Task: estimate the PBE result for the (110) surface plane of cubic CdS (F-43m) (16.7 Å thick film).
Answer: computed bandgap 1.37 eV
In experiments on bulk CdS (sphalerite, F-43m), the band gap is 2.42 eV (298 K).

Q: What does HSE06 give for Cs2InBiBrCl5 (I4mm)?
A: The computed bandgap is 1.90 eV.

Q: What does HSE06@PBE give for zinc-blende ZnSe (F-43m)?
A: The computed bandgap is 2.37 eV.
In experiments on it, the band gap is 2.8 eV (cubic).

Q: What does PBEsol give for NbSi<sub>4</sub>W (P2<sub>1</sub>/m)?
A: The computed bandgap is 0.00 eV.

Task: estimate the optB88-vdW result for B1 MgSe.
Answer: computed bandgap 1.67 eV
In experiments on MgSe (zinc blende, F-43m), the band gap is 4.05 eV (300 K).

Q: What does PBE+D3(BJ) give for the (11-20) surface of K2NaCl3 (P-3m1) (8.6 Å film)?
A: The computed bandgap is 4.36 eV.

Q: What does PBE give for the (10-11) surface plane of AgAu (R-3m) (10.1 Å thick film)?
A: The computed bandgap is 0.00 eV.

Task: estimate the PBEsol result for HfNb<sub>2</sub>O<sub>8</sub>Ti (Cm).
Answer: computed bandgap 0.00 eV

Q: What does PBEsol give for Mg3As2 (Pn-3m)?
A: The computed bandgap is 0.60 eV.
Experiment gives Mg3As2 (cubic, Ia-3) a band gap of 2.6 eV.

Task: estimate the PBE result for the (010) surface plane of La<sub>3</sub>LuO<sub>6</sub> (Cm) (5.8 Å thick film) (remark: doubtful: the cell's symmetry or starting geometry may have kept it from a lower structure).
Answer: computed bandgap 2.56 eV

Q: What does WC give for LaO<sub>4</sub>Ta (I-4m2)?
A: The computed bandgap is 2.22 eV.

Q: What does MS2 give for ScAlN2 (P-4m2)?
A: The computed bandgap is 2.26 eV.

Q: What does PBEsol give for the (11-20) surface plane of AsBe<sub>2</sub>K<sub>2</sub>P (P-6m2) (7.6 Å thick film)?
A: The computed bandgap is 1.52 eV.

Q: What does B3LYP give for zinc-blende AlSb?
A: The computed bandgap is 2.46 eV.
Experimentally, AlSb (F-43m) has a band gap of 1.6 eV (sphalerite, 298 K).

Q: What does PBEsol give for Ge<sub>4</sub>S<sub>3</sub>Te (Pm-3m)?
A: The computed bandgap is 0.00 eV.

Task: estimate the LDA result for the (11-20) surface plane of Pb<sub>2</sub>SSe (R-3m) (4.3 Å thick film).
Answer: computed bandgap 1.55 eV
In the lab, bulk PbS0.5Se0.5 (alloy, Fm-3m) shows a band gap of 0.33 eV (300 K).

Q: What does PBE0@PBE give for AlGa<sub>3</sub>O<sub>8</sub>Pb<sub>2</sub> (P1)?
A: The computed bandgap is 5.58 eV.

Task: estimate the HSEsol result for a nanosheet of scacchite (Cl<sub>2</sub>Mn) (2 ML) (remark: not the ground state).
Answer: computed bandgap 4.42 eV

Q: What does r2SCAN+rVV10 give for the (0001) surface plane of InO<sub>3</sub>Sc (R-3) (14.2 Å thick film)?
A: The computed bandgap is 3.49 eV.

Q: What does LDA give for a film, in (100) orientation, of Fe<sub>3</sub>Mn<sub>2</sub> (around 10 Å thick, {211} surface in the parent cubic setting)?
A: The computed bandgap is 0.00 eV.

Q: What does PBEsol+D3(BJ) give for a film, in (0001) orientation, of BiLi<sub>3</sub> (thickness ≈ 8 Å)?
A: The computed bandgap is 0.95 eV.

Q: What does HSE06@PBE give for C<sub>2</sub>HfSi (P6<sub>3</sub>mc)?
A: The computed bandgap is 1.87 eV.

Task: estimate the PBEsol+D3 result for the (100) surface of CaBe2Ge2 (P4/nmm) (4.0 Å film).
Answer: computed bandgap 0.00 eV

Q: What does HSE06 give for the (010) surface of In2AlAs2Sb (Imm2) (8.6 Å film) (remark: doubtful: the k-points may have missed a band edge, or a crossing of bands)?
A: The computed bandgap is 1.37 eV.